First-principles data

Calculations on AuBi2GeSe5 in P2/m, No. 10 (gap: own, wavelength: 589, thickness: 500) with r²SCAN+rVV10, changed by as much as spin-orbit coupling changes the semilocal one yield a calculated SOC-corrected band gap of 0.27 eV. With DFT-r2SCAN, we obtain for KBiSe2 in R-3m a crystallographic density Dx of 5.51 g/cm^3, a signed distance to the hull of all other phases (positive above) of -59 meV/atom and an energy of cohesion of 2.97 eV per atom. Calculations on PtLaSb in P6_3mc, No. 186 with DFT-r2SCAN yield a calculated band gap of 0.0 eV. Calculations on AgPbOBr in P4/nmm with r²SCAN+rVV10 yield an average volume per atom of 22 Å3/atom. With r²SCAN+rVV10, we obtain for WNbLiO6 in R3, No. 146 a calculated band gap of 3.4 eV. Calculations on HfRb2F6 in P-3m1, No. 164 with DFT-r2SCAN yield a crystallographic density Dx of 4.99 g/cm^3, a signed distance to the hull of all other phases (positive above) of -21 meV/atom and an energy of cohesion of 5.16 eV per atom. Calculations on TaZrTe6 in P-1, No. 2 with r²SCAN+rVV10 yield a current spin polarisation (positive for majority spin) of 0.0 %, an rms group velocity of electrons at the Fermi energy of 9.34 10⁵ m/s, a lowest intraband plasma frequency over all polarization directions of 1.19 eV, a resistivity scaling figure of merit ρ0 × λ of 28.7 10⁻¹⁶ Ω m², a best-axis resistivity scaling figure of merit ρ0 × λ of 12.3 10⁻¹⁶ Ω m² and a (ρλ)_max (worst axis) of 153.7 10⁻¹⁶ Ω m². Calculations on TiCs2OF4 in P4mm, No. 99 with DFT-r2SCAN yield an orientation-averaged dn/dp of 22.46 10⁻³ per GPa, a max. stress optical coefficient (SOC) of 26.07 per TPa, a maximum acousto-optical figure of merit n⁶p²/(ρv³) for longitudinal sound waves of 50.08 10⁻¹⁵ s³/kg and a largest Brillouin scattering figure of merit n⁷p²/ρv of 258.6 10⁻⁹ m² s/kg. With r²SCAN+rVV10, we obtain for 1T'-MoTe2 an average volume per atom of 26 Å3/atom. When MoTe2 (P63/mmc) is measured, the volume is 24.96 Å³/atom (diffraction). Calculations on Tl2TeO4 in C2/c, No. 15 (temperature: 300) with Boltzmann equation in r²SCAN yield a lattice thermal conductivity (κxx + κyy + κzz)/3 at 300 K (r2SCAN, BTE) of 1.06 W/m·K. With r²SCAN+rVV10, we obtain for rorisite (CaClF) a magnetic moment of 0.0 μB/atom. With DFT-r2SCAN, we obtain for LiPtSb in P42/mmc a calculated band gap of 0.0 eV. Calculations on ThLi2F6 in Fm-3m, No. 225 with DFT-r2SCAN yield a crystallographic density Dx of 6.24 g/cm^3, a signed distance to the hull of all other phases (positive above) of 200 meV/atom and an energy of cohesion of 5.29 eV per atom. Calculations on RbKPt in F-43m with DFT-r2SCAN yield a crystallographic density Dx of 4.64 g/cm^3, a signed distance to the hull of all other phases (positive above) of 150 meV/atom and an energy of cohesion of 2.45 eV per atom. With r²SCAN, of the electrons alone, we obtain for K2NaZn3P3 in P-62m a RI of 2.665 and a birefringence of 0.893. With DFT-r2SCAN, we obtain for AlCuMg in Cmcm, No. 63 a crystallographic density Dx of 4.09 g/cm^3, a signed distance to the hull of all other phases (positive above) of -8 meV/atom, an energy of cohesion of 3.28 eV per atom and a N(EF) of 0.19 per eV per atom.